First-principles data

crystal, symmetry, system, method, calculated band gap E_g [eV], experiment
Pb2HfO4, I4/mmm, -, vdW-DF3-opt2, 1.84, -
monoclinic Pb₅Te₂I₆, "C2/m, #12", -, HSE, 1.46, -
rhombohedral Ir₃RuTe₈, "R-3, #148", -, PBEsol+DMFT, 0.00, -
Cs2K2ZrSe4, C222, -, DD-RSH-CAM, 4.67, -
ordered Hf₀.₇₅Ti₀.₂₅S₂, -, free-standing 2D crystal, HSE, 1.60, -
orthorhombic NaCa₂Ga₄, "Immm, #71", (100) plane strained biaxially by -1.5%, r²SCAN, 0.00, -
orthorhombic Y₂HfO₅, "Cmcm, #63", -, PBE0@PBE, 6.63, -
orthorhombic AgSbSe, "Pnma, #62", -1.6% [001] uniaxial strain, HSE, 0.68, -
monoclinic Sr₂RhZn, "P2₁/m, #11", -, GGA-PBEsol, 0.00, -
rhombohedral La₂Co, "R-3m, #166", -, vdW-DF-C09, 0.00, -
Cd2Ga3AlIn2, C2/m, -, GGA-PBEsol, 0.00, -
tetragonal Ge, "P4₃2₁2, #96", -, r2SCANh, 1.11, -
rhombohedral Ba₂La₂ZnW₂O₁₂, "R-3, #148", -, HSE03, 4.53, "band gap = 3.75 eV (powder, diffuse reflectance)"
orthorhombic KNp₂Te₆, "Immm, #71", -, vdW-DF2, 0.00, -
triclinic CH₃F₂NOS, "P-1, #2", P = 0.5 GPa, HSE06+D3(BJ), 6.75, -
monoclinic Ca₂MgO₂I₂, "C2/m, #12", -, PBEsol+D3(BJ), 3.61, -